Calculated properties

crystal & space group & system & method & calculated bandgap [eV] & expt. \\
\hline
Te$_{2}$O$_{5}$ & P2$_{1}$ & - & DFT-HSE06 & 3.17 & - \\
WSc$_{2}$O$_{6}$ & P2/c & - & DFT-HSE06 & 4.68 & - \\
Ti$_{15}$Sr$_{16}$PoO$_{48}$ & R$\bar{3}$ & - & DFT-HSE06 & 2.47 & - \\
NaTcO4 & Cmcm & - & DFT-HSE06 & 4.93 & - \\
SO$_{3}$ & P2$_{1}$/c & - & evGW0 & 9.95 & - \\
Sn$_{2}$Ge$_{5}$Si & I$\bar{4}$ & - & HSEsol & 0.69 & - \\
TlKBr$_{4}$ & I4mm & - & DFT-HSE06 & 2.43 & - \\
Ag$_{15}$Li$_{3}$SbBr$_{17}$ & P31m & - & r²SCAN+D4 & 0.00 & - \\
ZnCdAsCl & Pna2$_{1}$ & - & DFT-HSE06 & 1.96 & - \\
InGeO$_{2}$N & C2/m & - & DFT-HSE06 & 1.52 & - \\
OsIr$_{2}$As$_{2}$S$_{4}$ & P2$_{1}$/c & no spin & DFT-r2SCAN & 0.77 & - \\
Al$_{4}$CdAs$_{4}$S & R3m & - & DFT-HSE06 & 2.26 & - \\
inverse spinel Mg2TiO4 & Imma & - & DD-r²SCANH & 5.50 & - \\
GaBeB$_{3}$O$_{7}$ & C222$_{1}$ & - & DFT-HSE06 & 6.43 & - \\
RbK3Lu3HfO7N & Pmn21 & - & DFT-HSE06 & 4.17 & - \\
WSrO$_{4}$ & I4$_{1}$/amd & - & DFT-HSE06 & 6.15 & - \\
Si16C15N & Pm & - & r²SCANh & 1.16 & - \\
NiWO4 & P2/c & - & DFT-HSE06 & 4.09 & optical gap = 3.0 eV (from a Tauc plot that assumes an indirect gap, at room temperature, by optical absorption, on a platelet of compacted powder) \\
Cd$_{3}$Cu$_{8}$EuGe$_{4}$Te$_{4}$Se$_{12}$ & Pm & - & DFT-HSE06 & 0.73 & - \\
W$_{2}$Sc$_{2}$Ba$_{3}$O$_{12}$ & Pn$\bar{3}$m & - & DFT-HSE06 & 3.66 & - \\
alpha-Bi$_{2}$O$_{5}$Se & Aem2 & - & DFT-HSE06 & 4.06 & - \\
spinel V$_{2}$GaO$_{4}$ & - & - & DFT-PBEsol & 0.00 & - \\
Cu$_{4}$RaSe$_{3}$ & Cmcm & - & DFT-r2SCAN & 0.20 & - \\
α-PbO & P4/nmm & - & DFT-HSE06 & 1.86 & band gap = 1.9 eV (tetragonal, indirect) \\